Nb3B4 (Immm): calculated and measured properties

Thermal expansion at 300 K: calculated: r²SCAN 5.3 10⁻⁶/K | expt.: 9.9 10⁻⁶/K (300 to 1300 K)
Density: calculated: GGA-PBE 7.27 g/cm³; r²SCAN 7.303 g/cm³; r2SCAN+rVV10 7.33 g/cm³; GGA-PBEsol 7.42 g/cm³ | expt.: 7.28 g/cm³ (orthorhombic, theoretical density from lattice); 7.277 g/cm³ (X-ray density); 7.3 g/cm³; 7.333 g/cm³ (D7b, orthorhombic, calculated from the unit cell)
Volume: calculated: r2SCAN-L 10.47 Å³/atom; PET-MAD-S 1.6 (machine-learned potential) 10.52 Å³/atom; r²SCAN 10.46 Å³/atom; PET-OMat-S (machine-learned potential) 10.61 Å³/atom; HSE03 10.34 Å³/atom; HSE 10.32 Å³/atom; GGA-PBE 10.5 Å³/atom; OFR2 10.38 Å³/atom; optPBE-vdW 10.6 Å³/atom; LDA 10.11 Å³/atom; r2SCAN+D3(BJ)-ATM 10.38 Å³/atom; GGA-PBEsol 10.29 Å³/atom; r2SCAN+rVV10+SOC 10.41 Å³/atom; SevenNet-0 (machine-learned potential) 10.6 Å³/atom | expt.: 10.97 Å³/atom (diffraction)